Computed values

Mg5Ir6Al [Immm] / mBEEF (remark: doubtful: it includes the strain energy of another functional's geometry) / E_form -0.42 eV atom⁻¹
cubic chromium tin phosphide Cr₆SnP [Pm3̄, cubic] / vdW-DF-cx / E_form 0.01 eV atom⁻¹
orthorhombic niobium tantalum vanadium germanide Nb₂TaVGe₂ [Immm, orthorhombic] / r²SCAN / E_form -0.46 eV atom⁻¹
orthorhombic BaAg₂GeSe₂Te₂ [Fmm2, orthorhombic] / HSE06 / E_form -0.74 eV atom⁻¹
trigonal Ca₆SO₂F₆ [P3̄1m, trigonal] / r2SCAN+D3(BJ)-ATM / E_form -3.68 eV atom⁻¹
L12 TiNi₃ / r²SCAN / E_form -0.45 eV atom⁻¹; vs expt.: TiNi3 (P63/mmc): formation enthalpy = -138.8 kJ/mol (298 K)
trigonal Hf₄Si₂CP [P3̄m1, trigonal] / SevenNet-0 (machine-learned potential) / E_form -0.91 eV atom⁻¹
orthorhombic copper thallium aluminum selenide Cu₂TlAlSe₄ [Ama2, orthorhombic] / PBEsol / E_form -0.37 eV atom⁻¹
triclinic ordered MgS₀.₅Te₀.₅ [P1, triclinic] / LAK (remark: doubtful: it includes the strain energy of another functional's geometry) / E_form -1.27 eV atom⁻¹
orthorhombic manganese iron germanide MnFeGe [Pmmn, orthorhombic] / SCAN+rVV10 (remark: doubtful: it includes the strain energy of another functional's geometry) / E_form -0.22 eV atom⁻¹
monoclinic CCl₃F₃Si [C2/m, monoclinic] / rVV10 / E_form -1.49 eV atom⁻¹
trigonal tantalum molybdenum oxide Ta₂MoO₆ [P3̄1m, trigonal] / r²SCAN / E_form -2.55 eV atom⁻¹
β-PdCu / RPA@r2SCAN (remark: doubtful: it includes the strain energy of another functional's geometry) / E_form -0.15 eV atom⁻¹; vs expt.: formation enthalpy = -25.3 kJ/mol
SrCa2YTe4 [P2/m] / MACE-MPA-0 (machine-learned potential) / E_form -1.59 eV atom⁻¹
TaPt2Se4Te2 [Cm] / r2SCAN+rVV10 (remark: doubtful: it includes the strain energy of another functional's geometry) / E_form -0.50 eV atom⁻¹
TiPt [P4/nmm] / MS2 (remark: doubtful: it includes the strain energy of another functional's geometry) / E_form -0.77 eV atom⁻¹